Task: estimate the DFT (r2SCAN) result for ZnGeO2 (Pca21).
Answer: volume 14.7 Å³ per atom

Task: estimate the hybrid DFT (HSE06) result for Hf2N2S (Immm).
Answer: volume 16.6 Å³ per atom

Q: What does r2SCAN+rVV10 give for RhNbF8 (R-3m)?
A: The volume is 11.7 Å³ per atom.

Task: estimate the DFT (r2SCAN) result for the iron gallium germanide FeGaGe2 (I4/mmm) (spin-restricted).
Answer: volume 15.7 Å³ per atom

Q: What does DFT (r2SCAN) give for the molybdenum gallium boride MoGa2B (Pmmm)?
A: The volume is 15.9 Å³ per atom.

Q: What does r2SCAN+rVV10 give for the lanthanum vanadium telluride La2VTe5 (P1)?
A: The volume is 29.9 Å³ per atom.

Q: What does DFT (r2SCAN) give for ScGeBO5 (P31)?
A: The volume is 10.3 Å³ per atom.

Task: estimate the DFT (r2SCAN) result for the gallium hafnium oxide Ga2HfO3 (Cmcm).
Answer: volume 18.9 Å³ per atom

Task: estimate the r2SCAN+rVV10 result for SnSF2 (P1).
Answer: volume 19.9 Å³ per atom

Q: What does r2SCAN+U give for the gadolinium nickel oxide Gd2Ni2O5 (P-1)?
A: The volume is 12.8 Å³ per atom.

Q: What does DFT (r2SCAN) give for intermetallic CaYPt2 (Cmcm)?
A: The volume is 22.6 Å³ per atom.

Q: What does DFT (r2SCAN) give for the lithium ruthenium oxide Li5RuO4 (C2/m)?
A: The volume is 10.0 Å³ per atom.

Task: estimate the DFT (r2SCAN) result for SrNiAg (P21/m).
Answer: volume 24.0 Å³ per atom

Task: estimate the DFT (r2SCAN) result for the gallium zirconium nitride GaZr3N5 (Cmcm).
Answer: volume 11.6 Å³ per atom

Q: What does DFT (r2SCAN) give for GaBN2 (P21)?
A: The volume is 9.9 Å³ per atom.

Q: What does DFT (r2SCAN) give for the indium rhenium oxide InReO4 (I41md)?
A: The volume is 11.9 Å³ per atom.

Q: What does r2SCAN+rVV10 give for CuAuO(SeO3) (P-1)?
A: The volume is 13.2 Å³ per atom.

Task: estimate the DFT (r2SCAN) result for the sodium calcium selenide NaCa2Se (P4/nmm).
Answer: volume 33.4 Å³ per atom

Q: What does r2SCAN+rVV10 give for the cobalt titanium sulfide Co3TiS5 (C2/m)?
A: The volume is 14.8 Å³ per atom.

Measurements on CoO (Fm-3m) find a volume of 9.68 Å³/atom (diffraction).
Task: estimate the hybrid DFT (HSE06) result for the cobalt oxide CoO (Cccm).
Answer: volume 11.1 Å³ per atom

Q: What does DFT (r2SCAN) give for the barium copper nitride BaCu4N2 (C2/m)?
A: The volume is 14.3 Å³ per atom.

Q: What does DFT (r2SCAN) give for the yttrium aluminum boride YAlB4 (P4/mmm)?
A: The volume is 10.8 Å³ per atom.

Q: What does DFT (r2SCAN) give for the gallium molybdenum oxide GaMoO2 (P21/m)?
A: The volume is 11.9 Å³ per atom.

Task: estimate the DFT (r2SCAN) result for the copper gold oxide Cu2Au4O3 (P-4m2).
Answer: volume 13.7 Å³ per atom